{"formula": "VSnS3Te", "sg": "P3m1", "case": "neutral S_i defect, 24-atom cell, from the pure elements", "xc": "HSE06+D3(BJ)", "remark": "doubtful: it includes the strain energy of another functional's geometry", "formation enthalpy [eV]": 0.51}
{"formula": "TiCu2Al4", "sg": "R3m", "case": "(11-20) surface, 4.2 Å film", "xc": "rev-vdW-DF2", "WF [eV]": 4.18}
{"formula": "TlGaF6", "sg": "R-3", "case": "neutral Ga vacancy, 32-atom cell, from the pure elements", "xc": "LDA", "remark": "doubtful: it includes the strain energy of another functional's geometry", "formation enthalpy [eV]": 13.81}
{"formula": "Ge2SSe", "sg": "Pmc21", "case": "sheet, 2 layers", "xc": "PBE0@PBE", "calculated minimum direct energy gap [eV]": 2.244, "experiment": "bulk Ge2SSe (alloy, Pnma): smallest direct gap = 1.38 eV (polarised absorption and photoreflectance)"}